Ti$_3$MoSi$_3$Ge (No. 25), -1.2% biaxial strain in the (001) plane by DFT (LDA) → theoretical VBM–CBM gap 0.00 eV
ordered SrZr$_{0.5}$Ti$_{0.5}$O$_3$ (No. 87) by r2SCAN+rVV10 → theoretical VBM–CBM gap 3.13 eV
TiPtSi (F-43m), +0.5% uniaxial strain along [001] by GW (G₀W₀@PBEsol) → theoretical VBM–CBM gap 1.25 eV
ferroelectric LiNbO3 (R3c), -0.8% uniaxial strain along [0001] by HSE06@PBE → theoretical VBM–CBM gap 5.46 eV; vs expt.: unstrained LiNbO3 (R3c): optical gap = 3.91 eV (UV absorption edge at an absorption coefficient of 20 cm-1)
Al (Fm-3m), at 6 GPa by PBE+D3 → theoretical VBM–CBM gap 0.00 eV; vs expt.: Al (Fm-3m) at ambient pressure: band gap = 0 eV (a metal, no gap)
ordered Hf$_{0.5}$Zr$_{0.5}$GeO$_4$ (No. 8) by PBEsol0 → theoretical VBM–CBM gap 5.78 eV
SrAg$_2$Si$_2$ (No. 139), +3% biaxial strain in the (001) plane, other dimensions held by PBE+D3 → theoretical VBM–CBM gap 0.00 eV
TaPO (No. 14) by DFT-PBEsol → theoretical VBM–CBM gap 0.00 eV
Cr3SiO8 (Pmmm), +0.8% uniaxial strain along [001] by DFT-PBE → theoretical VBM–CBM gap 0.00 eV
TiSn3S3Se5 (P3m1), +0.5% biaxial strain in the (0001) plane by PBE+D3(BJ) → theoretical VBM–CBM gap 0.23 eV
ordered In$_{0.5}$Ga$_{0.5}$N (No. 8), -1% uniaxial strain along [010] by DFT-PBE → theoretical VBM–CBM gap 0.33 eV; vs expt.: In0.5Ga0.5N (alloy, wurtzite, P63mc): band gap = 1.75 eV (film, 295 K, optical absorption)
ordered Cu$_2$Sn$_{0.5}$Si$_{0.5}$O$_4$ (No. 10), +1.5% biaxial strain in the (001) plane by DFT (LDA) → theoretical VBM–CBM gap 0.00 eV
InBAs2 (P-4m2) by DFT-r2SCAN (remark: doubtful: so small a gap may close between the k-points) → theoretical VBM–CBM gap 0.07 eV
PdPt2Co3O6 (C2/m), at 4 GPa by DFT (LDA) → theoretical VBM–CBM gap 0.00 eV
K2VNbO6 (Fm-3m) by DFT-HSE06 → theoretical VBM–CBM gap 1.69 eV
Nb2O3Se (P3m1), -1.5% biaxial strain in the (0001) plane by PBE+D3(BJ) → theoretical VBM–CBM gap 0.00 eV
GaAl4Sb5 (Imm2) by HSE06@PBE → theoretical VBM–CBM gap 1.50 eV; vs expt.: Al0.8Ga0.2Sb (alloy, F-43m): band gap = 1.49 eV (300 K, cast ingot, p-type 8.6e17 to 2.8e18 cm-3, optical)
AlB$_3$N$_4$ (No. 160) by LAK → theoretical VBM–CBM gap 3.88 eV
Zn2Mn2N (Cmmm) by AM05 → theoretical VBM–CBM gap 0.00 eV
ordered Sn$_{0.5}$Ge$_{2.5}$Pb$_2$ (No. 82) by DFT (LDA) → theoretical VBM–CBM gap 0.00 eV
BiSb3Se3Te3 (R3m), -0.75% biaxial strain in the (001) plane by HSEsol → theoretical VBM–CBM gap 0.25 eV
SrFe$_2$P$_4$O$_{14}$ (No. 2), spins ferromagnetic by DFT-PBEsol → theoretical VBM–CBM gap 0.44 eV
cubic Y2O3 (Ia-3), -3% biaxial strain in the (001) plane, other dimensions held by DFT-PBE → theoretical VBM–CBM gap 4.46 eV; vs expt.: unstrained Y2O3 (Ia-3): band gap = 5.6 eV (approximate value)
NaSr$_2$LaTi$_4$O$_{12}$ (No. 111), -0.8% biaxial strain in the (001) plane by HSE03 → theoretical VBM–CBM gap 3.07 eV